First-principles data

| formula | space group | experiment | theory | result |
|---|---|---|---|---|
| 3R-MoSe$_{2}$ | - | a = 3.292, c = 19.392 Å (3-layer polytype, powder); MoSe2 (hexagonal, P63/mmc): density 6.9 g/cm³ (298 K) | PBE+D3(BJ) | density 7.135 g/cm3; avg. NN distance r$_{NN}$ 2.528 angstrom; unit-cell parameter a 3.284 angstrom; cell length c 18.98 angstrom; avg. distance from Se to its 3 NNs 2.528 angstrom |
| GaFeF5 | C2/m | - | GGA-PBE | density 3.937 g/cm3; avg. NN distance r$_{NN}$ 1.912 angstrom; avg. distance from Ga to its 6 NNs 1.911 angstrom |
| monoclinic Ga$_{2}$InAlAs$_{4}$ | Pm, monoclinic | - | GGA-PBEsol | density 5.018 g/cm3; avg. NN distance r$_{NN}$ 2.470 angstrom; unit-cell parameter a 6.711 angstrom; b-axis length 4.070 angstrom; cell length c 7.039 angstrom; lattice angle β of the conventional cell 90.05 degrees |
| cubic Ga$_{4}$SbP$_{3}$ | P$\bar{4}$3m, cubic | - | GGA-PBE | density 4.466 g/cm3; avg. NN distance r$_{NN}$ 2.443 angstrom; unit-cell parameter a 5.683 angstrom; avg. distance from Ga to its 4 NNs 2.463 angstrom |